Simulation summary

compound; symmetry; functional; result; experimental value
O2 Sn1; I-42d; r2SCAN meta-GGA; "VRH shear modulus G 5.84 GPa; VRH Young's modulus 15.28 GPa; C11 33.82 GPa; C12 0.84 GPa; C13 10.53 GPa"; O2 Sn1 (P42/mnm): shear modulus 98 GPa (polycrystal, ultrasonic), Young's modulus 230 GPa (typical, dense ceramic)
Ga2 Ir2 Mg1 Ni1 Zr3; Amm2; r2SCAN meta-GGA; V/N 17.1 Å³ per atom; -